Simulation summary

ordered In0.25Ga0.5Al0.25Sb0.25P0.75 (space group Pm, No. 6) by DFT-PBEsol -> bulk modulus 70 GPa
Ag2PbGeCl6 (space group R3, No. 146) by HISS (remark: without LO-TO splitting) -> highest zone-center phonon frequency 281 cm⁻¹
EuGe2-type barium silicide, -2.4% strain along the [11-20] axis, no transverse cell relaxation by DFT-HSE06 -> calculated band gap 0.00 eV [observed: unstrained BaSi2 (Pnma): band gap 1.24 eV (diffuse reflectance)]
Ni2In-type dimagnesium silicide by r²SCAN+rVV10 -> formation energy 0.17 eV per atom [observed: Mg2Si (Fm-3m): formation enthalpy -67 kJ/mol]
gallium aluminum nitride (Ga2AlN3) (space group Imm2, No. 44) by M06 -> calculated band gap 4.44 eV [observed: Ga2AlN3 (alloy, P63mc): band gap 4.09 eV (film, photoluminescence peak)]
strontium thioaluminate (SrAl2S4) (space group I422, No. 97) by DFT-r2SCAN -> formation energy -1.70 eV per atom
BaSrBiTaO6 (space group Cm) by DFT-r2SCAN -> volume 15.3 Å³ per atom
ordered Rb0.5Li0.5O (space group P63/mmc, No. 194) by CAM-B3LYP -> calculated band gap 6.47 eV
Nb-V-Mn compound Nb2VMn (space group Fm-3m, No. 225) by DFT-HSE06 (remark: doubtful: a missing or small moment may come from starting with too little spin, or none) -> density of states within about 0.2 eV of the Fermi level 0.961 states/eV per atom
Hf-Fe-Pd compound HfFe4Pd (space group F-43m, No. 216) by DFT-PBEsol -> formation energy -0.24 eV per atom
YNi2GeAs (space group I4mm, No. 107), constrained to the YNi2GeP lattice by DFT-HSE06 -> lowest optical phonon at the zone centre (negative if imaginary) 97.15 cm⁻¹
strontium calcium telluride (Sr2CaTe3) (space group P-3m1, No. 164) by SCAN -> calculated smallest direct gap 2.911 eV
Ba2AuO2F (space group R-3m) by PET-OMAD-S (machine-learned potential) -> bulk modulus 45 GPa
K2HOCl (space group P21/m, No. 11), uniaxial strain ε = +2% along [001] by DFT-r2SCAN -> energy relative to the unstrained cell 0.802 meV/atom, uniaxial stress, positive in tension 0.621 GPa
lead tin oxide (Pb3SnO6) (space group R-3, No. 148) by MACE-MPA-0+D3(BJ) (machine-learned potential) -> formation energy -1.39 eV per atom
zircon-type scandium orthovanadate (space group I41/amd, No. 141), pressurized to 6 GPa by DFT-r2SCAN -> calculated smallest direct gap 3.062 eV [observed: ScVO4 (I41/amd) at ambient pressure: optical gap 3.49 eV (77 K, lowest band of the luminescence excitation spectrum)]
tantalum niobium hafnium nitride (Ta2NbHfN4) (space group Pmm2, No. 25) by rVV10 -> volume 11.5 Å³ per atom
Ta-Ni compound TaNi5 (space group P-62m, No. 189) by PET-OMat-S (machine-learned potential) -> bulk modulus 213 GPa
ordered TaSi1.5Ge0.5C2 (space group I-4m2, No. 119), (110) in-plane biaxial strain of -4.5%, no out-of-plane cell relaxation by MS-PBEl -> density of states within about 0.2 eV of the Fermi level 0.508 states/eV per atom, energy relative to the unstrained cell 71.63 meV/atom, mean in-plane stress, positive in tension -20.32 GPa
Ni-Cu-Zn compound NiCu2Zn (space group P4/mmm, No. 123) by PET-OMAD-S (machine-learned potential) -> shear modulus (Hill average) 65.09 GPa, Young's modulus (Hill average) 171.8 GPa, elastic constant C11 205.8 GPa, elastic constant C12 140.6 GPa, elastic constant C13 130.1 GPa, elastic constant C33 212.6 GPa
Hg3S2Se (space group Cmc21, No. 36) by DFT-r2SCAN -> formation energy -0.23 eV per atom
ordered Hf0.5Zr0.5O2 (space group Cmmm, No. 65) by DFT-r2SCAN -> volume 12.6 Å³ per atom
K3AlGa2Sb3H3 (space group Cm, No. 8) by DFT-r2SCAN (remark: doubtful) -> hole mass (harmonic mean over directions) 0.201 m_e
barium ruthenium nickel germanide (BaRuNiGe2) (space group I-4m2, No. 119) by DFT (LDA) -> density of states within about 0.2 eV of the Fermi level 0.340 states/eV per atom